Calculated properties

PBEsol gives TiCr3Al2C2 in P3m1 (+2.4% uniaxial strain along [11-20]) a volume of 11.5 Å³/atom.
PBEsol gives Ge3 S2 Se1 in I4/mmm a volume of 19.8 Å³/atom.
SCAN predicts that indium arsenide in P4/mmm has a volume of 23.2 Å³/atom. When InAs (F-43m) is measured, the volume is 27.79 Å³/atom (diffraction).
PBEsol gives ilmenite-type cadmium metastannate a volume of 13.1 Å³/atom.
PBE+U gives Ni1 O8 Ta2 Zr1 in P2 a volume of 11.9 Å³/atom.
LDA gives S1 Se1 Sn1 in P-3m1 (pressure: 2 GPa) a volume of 21.9 Å³/atom.
PBE+D3(BJ) gives S1 Se1 Si1 in P3m1 a volume of 19.3 Å³/atom.
PET-OMat-S (machine-learned potential) gives C1 Nb6 P5 in P2/m a volume of 15.8 Å³/atom.
PBEsol predicts that Mn3O4 in I41/amd (remark: not the ground state) has a volume of 11.1 Å³/atom. In experiments on it, the volume is 11.25 Å³/atom (295 K, diffraction).
GFN1-xTB (tight binding) predicts that Bi2 Ge1 Te4 in I-4m2 has a volume of 29.2 Å³/atom. When Bi2 Ge1 Te4 (R-3m) is measured, the volume is 29.61 Å³/atom (diffraction).
MACE-MPA-0 (machine-learned potential) gives Fe1 I1 P1 in Pmn21 (uniaxial strain ∥ [010]: +1%) (remark: doubtful: it relaxed to a cell whose proportions differ from the given one's by over 8%) a volume of 19.6 Å³/atom.
r²SCAN gives In3AlN4 in Pm a volume of 14.2 Å³/atom.
MACE-MPA-0 (machine-learned potential) predicts that As2 N2 Zn4 Zr1 in P4/mmm has a volume of 15.4 Å³/atom.
PBEsol gives Ba2 Hf1 Nb1 O6 in P4/mmm (pressure: 8 GPa) a volume of 13.4 Å³/atom.
GFN1-xTB (tight binding) gives ordered AlP0.5As0.5 in P3m1 (pressure: 0.5 GPa) a volume of 21.3 Å³/atom.
PBE predicts that Al7 As4 Sb3 in R3m (+0.5% isotropic strain within the (0001) plane) has a volume of 26.5 Å³/atom.
vdW-DF-cx predicts that CdCl2-type CoCl2 in R-3m (+1.6% uniaxial strain along [11-20]) has a volume of 19.0 Å³/atom. As measured, unstrained CoCl2 (R-3m) has a volume of 21.09 Å³/atom (diffraction).
PBE predicts that Hg1 Ni1 Zn2 in P4/mmm has a volume of 15.9 Å³/atom.
LDA gives cesium lead chloride in R3m a volume of 33.1 Å³/atom. Experimentally, CsPbCl3 (Pm-3m) has a volume of 35.22 Å³/atom (diffraction).
PET-OMat-S (machine-learned potential) predicts that MnNi4Co5 in P3m1 has a volume of 10.8 Å³/atom.
PET-OMat-S (machine-learned potential) gives In1 Mo3 Te3 in P63/m (+1% isotropic strain within the (11-20) plane) a volume of 26.9 Å³/atom.
rVV10 gives ordered GaTe0.5Se0.5 in P-6m2 (pressure: 3 GPa) a volume of 26.3 Å³/atom.
PBEsol gives cubic strontium titanate (+1.5% isotropic strain within the (111) plane) a volume of 12.1 Å³/atom. In the lab, unstrained SrTiO3 (Pm-3m) shows a volume of 11.85 Å³/atom (diffraction).
PBEsol gives Ge1 Sb2 Se4 in R-3m a volume of 23.5 Å³/atom.